First-principles data

FeB-type titanium monosilicide, +3% axial strain in the [100] direction | DFT (PBEsol) | unit-cell parameter a 6.648 Å | lattice constant b 3.582 Å | cell length c 4.940 Å | crystallographic density Dx 4.288 g/cm3 | nearest-neighbor distance averaged over all atoms 2.463 Å | shortest Si–X distance (X in the first shell) 2.386 Å; vs measured: TiSi (Pnma): a = 6.55, b = 3.64, c = 4.99 Å (published cell of synthetic TiSi, on the paper's own axes); unstrained TiSi (yeite, FeB type, Pnma): density 4.24 g/cm³ (single crystal, calculated from EBSD cell and empirical formula)
Sr2TiTaO6 in P4/mmm, -0.75% biaxial strain in the (001) plane | DFT (PBEsol) | N(E) within ~0.2 eV of EF 0.197 states/eV per atom | E(ε) − E(0) 2.107 meV/atom | mean in-plane stress σ∥ (positive = tensile) -3.369 GPa
WSSe, sheet | HSE06@PBE | computed electronic band gap 2.32 eV
CdZnTe2 in Pmn21, No. 31, +2% (001) biaxial strain, out-of-plane dimension fixed | bond-order (force field) | E(ε) − E(0) 7.849 meV/atom | mean in-plane stress σ∥ (positive = tensile) 1.963 GPa